Simulation summary

Task: estimate the HSEsol result for sulfur-site iodine (next to 1 Pt and 2 Zr) in a sheet of ZrPtS2Se2 (12.5% I substitution) (remark: doubtful).
Answer: E_vac − E_CBM 5.18 eV

Q: What does rev-vdW-DF2 give for epsilon-GaTe?
A: The average volume per atom is 30.7 A^3/atom.
In the lab, GaTe (C2/m) shows a volume of 29.94 Å³/atom (diffraction).

Task: estimate the r2SCAN result for SnGe3(11-20) surface (space group No. 160) (8.3 Å slab, dangling bonds saturated with H).
Answer: E_vac − E_CBM 3.56 eV

Task: estimate the vdW-DF2 result for Mn2SSe (space group P3m1) (remark: not the ground state; doubtful).
Answer: density of states N(E) averaged over approximately E_F ± 0.2 eV 0.375 states/eV per atom and spin polarization near the Fermi level -36.09 %

Task: estimate the LDA result for phosphorus-site selenium (site 2 of 2) in Al2AsP (space group No. 156) (sublattice concentration 1/8).
Answer: unit-cell edge length a 3.933 Å, c lattice constant 12.80 Å, average nearest-neighbor distance at the 4-coordinate dopant site 2.519 Å and relative change in volume per atom 0.657 %

Task: estimate the MACE-MPA-0 (machine-learned potential) result for CrMoCN(11-20) surface (space group No. 156) (5.6 Å thick).
Answer: surface formation energy 2.02 J/m²

Task: estimate the PBE result for the neutral aluminum vacancy in InAlSb2 (space group No. 160) (supercell size: 28 atoms, reference: pure elements) (remark: doubtful: it includes the strain energy of another functional's geometry).
Answer: energy of formation 2.20 eV

Task: estimate the revPBE+D3(BJ) result for the (0001) surface of Rb3Bi (space group P63/mmc) (11.6 Å film).
Answer: valence band maximum below the vacuum level 2.05 eV

Task: estimate the PBE result for nickel-site zinc in CaF2-type NiSi2 (25% Zn substitution).
Answer: unit-cell edge length a 5.575 Å, average nearest-neighbor distance at the 8-coordinate dopant site 2.508 Å and relative change in volume per atom 7.413 %

Q: What does r2SCAN give for Ni2CdO4 (space group No. 88)?
A: The maximum atom-resolved spin moment is 0.850 μB.

Q: What does r²SCAN+D3(BJ)-ATM give for In2O3(0 1 0) surface (space group No. 60) (8.3 Å thick)?
A: The E_vac − E_CBM is 5.73 eV.
Measurements on In2O3 (Ia-3) find an electron affinity of 4.45 eV.

Task: estimate the LDA result for the (11-20) surface of PbFCl (space group P63/mmc) (8.5 Å film).
Answer: E_vac − E_CBM 3.03 eV

Q: What does PBE give for AuCuSnBi (space group No. 156)?
A: The density of states N(E) averaged over approximately E_F ± 0.2 eV is 0.450 states/eV per atom.

Q: What does r2SCAN give for a (001) film of HfSi2 (slab thickness of about 9 Å)?
A: The density of states N(E) averaged over approximately E_F ± 0.2 eV is 0.325 states/eV per atom.

Q: What does HSE06@PBE give for zinc-blende SiGe(1 1 0) surface (7.8 Å slab, dangling bonds saturated with H)?
A: The valence band maximum below the vacuum level is 4.91 eV.

Q: What does r2SCAN give for Ni2SiGe (space group Pmc21)?
A: The density of states N(E) averaged over approximately E_F ± 0.4 eV is 0.286 states/eV per atom.

Q: What does PBE give for orthorhombic SrHfO3 (space group No. 62) (remark: doubtful: it includes the strain energy of another functional's geometry)?
A: The ΔE_f is -3.44 eV atom⁻¹.
As measured, it has a formation enthalpy of -1784 kJ/mol, or -3.697 eV/atom (298 K, Kubaschewski's thermochemical tables).

Task: estimate the r2SCAN result for ferroelectric LiNbO3 (remark: doubtful: it includes the strain energy of another functional's geometry).
Answer: ΔE_f -2.86 eV atom⁻¹
In the lab, it shows a formation enthalpy of -1365.2 kJ/mol (hexagonal, 298 K).

Q: What does PBE+D3(BJ) give for a sheet of TaSnS2Se2 (space group P2/m) (1 layer)?
A: The ΔE_f is -0.57 eV atom⁻¹.

Task: estimate the PBEsol result for ZnSnO3(0 0 1) surface (space group No. 12) (7.5 Å thick).
Answer: computed electronic band gap 1.78 eV
In the lab, bulk ZnSnO3 (R-3) shows a band gap of 3.7 eV (powder, optical absorption).

Task: estimate the SevenNet-0 (machine-learned potential) result for a sheet of W3Se4S2.
Answer: ΔE_f -0.72 eV atom⁻¹

Q: What does PBEsol give for GaAl5(1 0 0) surface (space group No. 12) (12.0 Å thick)?
A: The computed electronic band gap is 0.00 eV.

Q: What does r2SCAN give for NbW(0 1 0) surface (space group No. 65) (4.5 Å thick) (remark: doubtful: it includes the strain energy of another functional's geometry)?
A: The surface formation energy is 2.75 J/m².

Task: estimate the r2SCAN result for a sheet of GeSSe (space group No. 156) (2-layer-thick film) (remark: doubtful).
Answer: valence band maximum below the vacuum level 6.32 eV

Q: What does r²SCAN+rVV10 give for a substitutional iron impurity in body-centered cubic W (sublattice concentration 1/32) (remark: doubtful: it includes the strain energy of another functional's geometry)?
A: The ΔE_sub is 0.83 eV.

Task: estimate the PBEsol result for sulfur-site arsenic (next to 4 Y) in KY2CuS4 (space group No. 63) (sublattice concentration 1/16) (remark: doubtful: the moment doesn't fit the electron count, so bands are partly filled on this k-mesh).
Answer: net spin magnetization integrated over the cell 0.753 μB and maximum atom-resolved spin moment 0.223 μB

Q: What does PBE give for Al3AsSb2 (space group P3m1)?
A: The unit-cell edge length a is 4.278 Å and the c lattice constant is 21.16 Å.

Task: estimate the revPBE+D3(BJ) result for a neutral Si vacancy (site 2 of 5) in SiSn (space group Cm) (30-atom cell).
Answer: density of states N(E) averaged over approximately E_F ± 0.4 eV 0.220 states/eV per atom

Task: estimate the rSCAN result for a (110) film of WGeSi (thickness ~12 Å, Pt replacing the outermost Ge atoms).
Answer: density of states N(E) averaged over approximately E_F ± 0.2 eV 0.498 states/eV per atom

Q: What does r2SCAN give for In3AlS6 (space group No. 146)?
A: The ρ_calc is 4.475 g/cc, the mean nearest-neighbour (NN) spacing is 2.474 Å, the unit-cell edge length a is 6.461 Å, the c lattice constant is 17.36 Å and the average distance d_avg from In to the 6 nearest atoms is 2.635 Å.

Task: estimate the MACE-MPA-0 (machine-learned potential) result for Pb3CdTe4 (space group No. 166).
Answer: average volume per atom 33.6 A^3/atom

Q: What does PBE+D3(BJ) give for a sheet of TiPI (space group No. 156) (4-layer-thick film)?
A: The mean nearest-neighbour (NN) spacing is 2.560 Å, the thickness excluding van der Waals radii is 21.22 Å and the avg. interlayer spacing is 6.034 Å.